Computed values

- Pb2Mg4SSe5 (P3m1), on the lattice of Pb2Cd4SSe5: DFT-r2SCAN calculated VBM–CBM gap 1.30 eV
- La<sub>3</sub>CuHfSe<sub>7</sub> (#173): r2SCANh calculated VBM–CBM gap 2.71 eV
- AlB<sub>4</sub>N<sub>5</sub> (#119): DFT-HSE06 calculated VBM–CBM gap 4.63 eV
- Co4NiAg3 (R-3m): DFT-PBEsol calculated VBM–CBM gap 0.00 eV
- Ti<sub>3</sub>O (#155), at 6 GPa: MS-PBEl calculated VBM–CBM gap 0.00 eV
- Sr<sub>2</sub>CuCrO<sub>3</sub>S (#59), parallel spin configuration: DFT-HSE06 (remark: doubtful) calculated VBM–CBM gap 2.56 eV
- Y<sub>4</sub>Au<sub>2</sub>ZnGa (#166): DFT-HSE06 calculated VBM–CBM gap 0.00 eV
- ordered Ba<sub>3</sub>Mo<sub>0.5</sub>W<sub>0.5</sub>O<sub>6</sub> (#148), -2% equibiaxial strain in (10-10): DFT-HSE06 calculated VBM–CBM gap 4.01 eV
- ScGe<sub>2</sub>BiTe<sub>5</sub> (#156), -3% equibiaxial strain in (0001): GW (G0W0@PBEsol) calculated VBM–CBM gap 0.67 eV
- CrGeO<sub>4</sub> (#113): vdW-DF-cx calculated VBM–CBM gap 0.00 eV
- ZrNH (#93): DFT-r2SCAN calculated VBM–CBM gap 0.56 eV
- ErTiSi (#129), +1.6% equibiaxial strain in (110): HSEsol calculated VBM–CBM gap 0.00 eV
- ordered Ga<sub>0.625</sub>Al<sub>0.375</sub>Sb<sub>0.75</sub>As<sub>0.25</sub> (#8): rSCAN calculated VBM–CBM gap 0.84 eV
- PtSn4 (Ccce): DFT-r2SCAN calculated VBM–CBM gap 0.00 eV [measured: band gap 0 eV (orthorhombic PtSn4 type, metallic, no gap)]
- ordered Sn<sub>0.6</sub>Si<sub>0.1</sub>Ge<sub>0.3</sub> (#44): HSE12 calculated VBM–CBM gap 0.00 eV
- Ag2SnS2Te (Cmc21): DFT-PBEsol (remark: doubtful: the gap is so narrow that the bands may be crossed or inverted) calculated VBM–CBM gap 0.02 eV
- Pb3Hg5Te8 (P3m1): DFT-HSE06 calculated VBM–CBM gap 0.43 eV
- CuCo<sub>2</sub>Al<sub>3</sub> (#139): HISS calculated VBM–CBM gap 0.00 eV
- Y<sub>2</sub>Mn<sub>2</sub>Ga<sub>2</sub>B (#12), +0.5% equibiaxial strain in (100): DFT-HSE06 calculated VBM–CBM gap 0.00 eV
- Y<sub>5</sub>Sc<sub>3</sub>Sb<sub>6</sub>As<sub>2</sub> (#166): DFT-HSE06 calculated VBM–CBM gap 0.00 eV
- BeMg2SeTe2 (Imm2): DFT-HSE06 calculated VBM–CBM gap 2.53 eV
- NbOI<sub>2</sub> (#12): DFT (LDA) calculated VBM–CBM gap 0.52 eV [measured: NbOI2 (C2): optical gap 1.74 eV (nanostructure, 100 nm, optical absorption)]
- PbH<sub>3</sub>Br (#36): DFT (LDA) calculated VBM–CBM gap 2.35 eV
- GaYN2 (P-3m1): HSE06+D3 calculated VBM–CBM gap 2.30 eV
- Na<sub>2</sub>LiSbS<sub>4</sub> (#5): DFT-HSE06 (remark: doubtful: the cells may differ in a second way, such as a distortion that only some of them made, so their differences needn't come from the stated change) calculated VBM–CBM gap 2.23 eV
- ZnSiAs<sub>2</sub> (#33): PBE0 calculated VBM–CBM gap 2.45 eV [measured: ZnSiAs2 (chalcopyrite, I-42d): band gap 1.7 eV (300 K, direct)]
- ordered Ti<sub>0.25</sub>Zr<sub>0.75</sub>SSe (#156): HSEsol calculated VBM–CBM gap 0.83 eV
- ordered Hf<sub>0.25</sub>Zr<sub>0.75</sub>Sb<sub>0.5</sub>P<sub>0.5</sub> (#156), -1.5% equibiaxial strain in (10-10): DFT-HSE06 calculated VBM–CBM gap 0.00 eV
- Ga<sub>2</sub>NSb (#156), +4.5% shear deformation between [1-100] and [0001]: DFT-r2SCAN (remark: doubtful: it relaxed to a cell whose proportions differ from the given one's by over 8%) calculated VBM–CBM gap 0.00 eV
- C<sub>6</sub>H<sub>4</sub>O<sub>4</sub> (#14): M08-HX calculated VBM–CBM gap 5.98 eV
- TaWSn<sub>2</sub>S<sub>8</sub> (#156): HSE06+D3(BJ) calculated VBM–CBM gap 0.00 eV
- AgZnNbO4 (C2), I-4 order: r2SCANh calculated VBM–CBM gap 3.27 eV